First-principles data

HSE06 gives O vacancy in Rb2BaCr2O8 (space group R-3m) (remark: further charges may be stable) a (+2/+1) double donor level above the valence band of 2.78 eV, a (+2/+1) double donor level below the conduction band of 1.69 eV, a (+1/0) donor level above the valence band of 3.26 eV and a (+1/0) donor level below the conduction band of 1.20 eV.
r2SCAN gives thoreaulite (Ta2SnO6) an atomic volume of 13.0 Å^3/atom. Measurements on Ta2SnO6 (Cc) find a volume of 12.85 Å³/atom (diffraction).
r2SCAN predicts that the (100) surface of La2ZrS5 (space group Pnma) (ending in ZrS over 2 S) has an out-of-plane displacement of outer zirconium atoms (positive away from the slab centre) of -0.76 Å and an out-of-plane displacement of outer sulfur atoms (positive away from the slab centre) of 0.03 Å.
r2SCAN on a learned potential's paths gives migration of the chlorine interstitial in BiCaO2Cl (space group No. 11) (ion charge: -1, path: the easiest) a migration barrier E_m of 0.01 eV.